DFT results

Crystal & Symmetry & Case & Functional & Cell volume per atom [Å³ per atom] & expt. \\
\hline
AlGaPAs & Pmc21 & at 0.5 GPa & PBE+D3 & 21.9 & - \\
orthorhombic ZrP2 & Pnma, No. 62 & -0.5% uniaxial strain along [010] & DFT (PBEsol) & 16.2 & unstrained ZrP2 (Pnma): volume = 16.69 Å³/atom (diffraction) \\
InSbSeTe2 & Imm2 & - & SevenNet-l3i5 (machine-learned potential) & 30.4 & - \\
hexagonal WRuSi & P-62m, No. 189 & - & DFT (PBE) & 14.2 & - \\
InN & - & - & DFT-LDA & 15.1 & volume = 15.39 Å³/atom (diffraction) \\
trigonal Sb3GaAs4 & P3m1, No. 156 & - & PET-MAD-S 1.6 (machine-learned potential) & 29.4 & - \\
monoclinic InGaO3 & Cm, No. 8 & - & DFT (PBEsol) & 12.0 & InGaO3 (P63/mmc): volume = 11.42 Å³/atom (diffraction) \\
alpha-quartz SiO2 & P3_221, No. 154 & -0.5% biaxial strain in the (0001) plane & DFT (PBE) & 12.5 & unstrained SiO2 (P3221): volume = 13.03 Å³/atom (diffraction) \\